Formula & Symmetry & Case & Functional & Remark & Volume [Å³ per atom] & experiment \\
\hline
AuPd3 & I4/mmm & - & DFT (PBEsol) & - & 15.1 & - \\
Ba$_2$SrAs$_2$ & P-3m1 & +1.5% isotropic strain within the (0001) plane & r2SCAN meta-GGA & - & 37.2 & - \\
Sc$_2$ZrO & Cmmm & - & BEEF-vdW & - & 17.8 & - \\
CdZn3S4 & R3m & at 0.5 GPa & r2SCAN meta-GGA & - & 20.8 & - \\
Cu2TlAlSe4 & I-4 & - & DFT (PBEsol) & - & 23.1 & - \\
Rb3BiF6 & R3 & - & SevenNet-l3i5 (machine-learned potential) & - & 23.0 & - \\
ScCdNi$_4$ & F-43m & - & MACE-MPA-0 (machine-learned potential) & - & 13.6 & - \\
ordered Si$_{0.5}$Ge$_{0.5}$O$_2$ & Cc & -0.8% isotropic strain within the (001) plane & rigid-ion Morse (force field) & doubtful & 18.7 & - \\
NbIrCo & P6$_3$/mmc & - & r2SCAN meta-GGA & - & 13.8 & - \\
B$_3$N$_2$P & I-4m2 & -0.8% axial strain in the [110] direction & r2SCAN meta-GGA & - & 7.6 & - \\
ordered In$_{0.8}$Ga$_{0.2}$P$_{0.6}$Sb$_{0.4}$ & R3m & at a pressure of 2 GPa & DFT (PBEsol) & - & 26.9 & - \\
InGaAs2O8 & Immm & - & HSE06 hybrid DFT & - & 10.3 & - \\
ordered Mg$_{0.2}$Cd$_{0.8}$Se & R3m & -2.4% isotropic strain within the (0001) plane & DFT-LDA & - & 26.5 & - \\
LiPbBi & P4/nmm & - & DFT (PBEsol) & - & 26.3 & - \\
MoNi$_3$ & P6$_3$/mmc & - & DFT (PBEsol) & - & 11.5 & MoNi3 (Pmmn): volume = 11.90 Å³/atom (diffraction) \\
CaRhSi & P4/nmm & - & SevenNet-0 (machine-learned potential) & - & 20.2 & - \\